Calculated properties

Formula; Space group; System; Functional; Remark; Calculated bandgap energy [eV]; experiment
Ga2Al2N3As; P3m1; +3% biaxial strain in the (0001) plane, other dimensions held; DFT-HSE06; -; 0.00; -
Li2LaScTe4; P2/m; -; DFT-HSE06; -; 1.52; -
Hg7S4Se3; R3m; -; AM05; -; 0.00; -
V2Mn3Al; Cmmm; -; DFT-PBEsol; doubtful; 0.00; -
Ga6N2P2SbAs; P1; with the lattice vectors of Al6N2P2SbAs; DFT-HSE06; -; 0.00; -
GaAlAsSb; P3m1; -; BLYP+SOC; -; 0.00; -
FeB-type hafnium monosilicide; -; under +2.25% shear between [010] and [100]; DFT-HSE06; -; 0.00; -
Pb3HgSn2S6; C2/m; -; HISS+SOC; -; 0.65; -
Nb2CuAl3; R-3m; -; rev-vdW-DF2; -; 0.00; -
HgGeTe; P3m1; -; DFT-HSE06; -; 0.00; -
LiIn2PS2; I-4m2; -; DFT-HSE06; -; 2.17; -
Nb2W3Al; R-3m; -; HSE12s; -; 0.00; -
ZrHf2C2; Immm; -; r²SCAN+D3(BJ); -; 0.00; -
MgCd2ZnTe4; Amm2; -; DD-PBE0; -; 1.88; -
B3As2Sb; Imm2; -; DSH+SOC; -; 1.35; -
2H delafossite silver aluminium oxide; -; -; evGW0@PBEsol; -; 2.91; AgAlO2 (orthorhombic β, Pna21): band gap 2.95 eV
Ag2BaSrSb2; P-4m2; -; DD-r²SCANH; -; 1.28; -
ZnCN2; R-3m; -; LAK; -; 2.72; ZnCN2 (I-42d): band gap 4.32 eV (indirect gap)
CsK3H4; I4/mmm; +1.6% equibiaxial strain in (001); DFT-HSE06; -; 3.60; -
Sn2GeSi; I2_12_12_1; -; DFT (LDA); -; 0.00; -
Si3Ge2Sn; I-4m2; under uniaxial strain of -1.2% in the [001] direction; DFT-HSE06; -; 0.69; -
LaNiSb; F-43m; -; HSEsol; -; 0.67; -
Cu2ZrCl6; R3; -; DD-r²SCANH; -; 3.85; -
MnTe (manganese monotelluride); Cmc2_1; +2.4% biaxial strain in (100), no Poisson relaxation; DFT-HSE06; -; 2.89; unstrained MnTe (hexagonal, P63/mmc): optical gap 1.35 eV (80 K, optical absorption)